DFT-r2SCAN gives orthorhombic CsAlSeS (space group Ama2) (+1% [001] uniaxial strain, lateral dimensions fixed) a static dielectric constant of 6.8.
r2SCAN+D3(BJ) gives Mg2SnO4 (space group Pbam) a static dielectric constant of 10.0. In the lab, Mg2SnO4 (alloy, Fd-3m) shows a static permittivity of 7.6 (microwave cavity).
DFT-PBEsol gives BaAl2TiO6 (space group R-3) a static dielectric constant of 18.6.
DFT-PBEsol gives tetragonal CdZnGeSe$_{4}$ (space group I$\bar{4}$) (-1.2% uniaxial deformation along [100]) (remark: doubtful) a static dielectric constant of 11.8.